{"formula": "In2AlGaSe4", "sg": "P1", "xc": "LDA", "remark": "doubtful: it relaxed to a cell whose proportions differ from the given one's by over 8%", "average volume per atom [Å³/atom]": 25.1}
{"formula": "Sn5Si7", "sg": "Cm", "case": "at 3 GPa", "xc": "PBEsol", "average volume per atom [Å³/atom]": 25.8}
{"formula": "TaV2Ru3Co3Pt3", "sg": "P-1", "xc": "optPBE-vdW", "average volume per atom [Å³/atom]": 13.6}
{"formula": "NiPtBr6", "sg": "R-3", "xc": "r2SCAN", "remark": "not the ground state", "average volume per atom [Å³/atom]": 24.9}
{"formula": "Sr2Cu2In", "sg": "Immm", "xc": "HSE12s", "average volume per atom [Å³/atom]": 26.6}
{"formula": "B2 MgLa", "sg": "Pm-3m", "experiment": "volume 31.29 Å³/atom (diffraction)", "xc": "HISS", "average volume per atom [Å³/atom]": 32.0}
{"formula": "scheelite-type scandium vanadate", "experiment": "ScVO4 (I41/amd): volume 11.72 Å³/atom (diffraction)", "xc": "r2SCAN", "average volume per atom [Å³/atom]": 10.4}
{"formula": "MnFeAl4", "sg": "P4/mmm", "xc": "HSE06", "average volume per atom [Å³/atom]": 12.8}
{"formula": "CsRbCdZnF6", "sg": "F-43m", "xc": "AM05", "average volume per atom [Å³/atom]": 16.2}
{"formula": "WMo", "sg": "Fd-3m", "xc": "PET-MAD-S 1.6 (machine-learned potential)", "average volume per atom [Å³/atom]": 15.8}
{"formula": "gamma-triphosphorus pentanitride", "case": "-3% uniaxial strain along [100]", "experiment": "unstrained P3N5 (Imm2): volume 9.25 Å³/atom (diffraction)", "xc": "SCAN+rVV10", "average volume per atom [Å³/atom]": 9.0}
{"formula": "Rb2ICl", "sg": "Amm2", "xc": "r2SCAN+rVV10", "average volume per atom [Å³/atom]": 41.5}
{"formula": "LuH2I", "sg": "R-3m", "xc": "LDA", "average volume per atom [Å³/atom]": 15.6}
{"formula": "InGa3Te2S2", "sg": "P3m1", "case": "at 1.5 GPa", "xc": "LDA", "average volume per atom [Å³/atom]": 24.5}
{"formula": "hexagonal yttrium oxide", "sg": "P-3m1", "case": "+1.6% biaxial strain in the (0001) plane", "experiment": "unstrained Y2O3 (Ia-3): volume 14.81 Å³/atom (diffraction)", "xc": "mBEEF", "average volume per atom [Å³/atom]": 13.9}
{"formula": "GeSe2 (germanium diselenide)", "sg": "C2221", "xc": "r2SCAN", "average volume per atom [Å³/atom]": 30.8}